Simulation summary

Q: What does DFT (r2SCAN) give for LiTaWO₆ (#71)?
A: The volume is 13.0 Å³ per atom.

Q: What does DFT (r2SCAN) give for CsAg2P4 (I4/mmm)?
A: The volume is 23.3 Å³ per atom.

Q: What does DFT (PBE) give for AgO (silver monoxide) (#194)?
A: The volume is 12.9 Å³ per atom.
In experiments on AgO (C2/c), the volume is 13.33 Å³/atom (diffraction).

Task: estimate the DFT (r2SCAN) result for YHfFe₄ (#216).
Answer: volume 15.5 Å³ per atom

Q: What does DFT (r2SCAN) give for RbKCl2 (Fm-3m)?
A: The volume is 28.7 Å³ per atom.

Task: estimate the DFT (r2SCAN) result for LiYBe2O4 (I-4).
Answer: volume 9.0 Å³ per atom

Task: estimate the r2SCAN+U result for Pb₂VTcO₆ (#125).
Answer: volume 12.2 Å³ per atom

Task: estimate the DFT (PBE) result for BaSiOS₂ (#121).
Answer: volume 25.9 Å³ per atom

Q: What does DFT (r2SCAN) give for NaCuFe₂Se₄ (#8)?
A: The volume is 24.9 Å³ per atom.

Q: What does r2SCAN+rVV10 give for BiSn2Se2I3 (C2/m)?
A: The volume is 34.3 Å³ per atom.

Task: estimate the DFT (r2SCAN) result for RbTlCl2 (Fd-3m).
Answer: volume 34.7 Å³ per atom

Task: estimate the r2SCAN+rVV10 result for NiVO3 (P-1).
Answer: volume 9.6 Å³ per atom